Ga$_{2}$AlP$_{3}$(11-20) (P3m1, trigonal), 7.7 Å film / HSE06@PBE / calculated electronic band gap: 1.96 eV
InTe (P63/mmc) / DFT-HSE06 / calculated electronic band gap: 0.83 eV; vs experiment: InTe (P63/mmc): band gap 1.8 eV (film, 2 layers, scanning tunnelling spectroscopy)
W$_{2}$SSe$_{3}$ (C2/m, monoclinic), freestanding sheet, 1 layer / HSE06@PBE / calculated electronic band gap: 2.17 eV
monoclinic indium monoselenide (C2/m, monoclinic), freestanding sheet, 2 layers / HSE06@PBE / calculated electronic band gap: 2.08 eV; vs experiment: InSe (rhombohedral gamma, R3m): band gap 1.34 eV (few layers, 12 nm, photoluminescence)
NaLaO2 (I41/amd), (110) surface, 8.5 Å film / PBE+D3 / calculated electronic band gap: 1.61 eV
B1 sodium bromide / PBEsol+D3(BJ) / calculated electronic band gap: 4.36 eV; vs experiment: band gap 7.1 eV
CrAu4 (I4/m), (110) surface, 13.8 Å film / RPBE / calculated electronic band gap: 0.00 eV
CdInGaS4 (Ama2) / DFT-r2SCAN / calculated electronic band gap: 1.68 eV; vs experiment: CdInGaS4 (phase not stated): band gap 2.58 eV (single crystal, 20 K, indirect, optical absorption edge)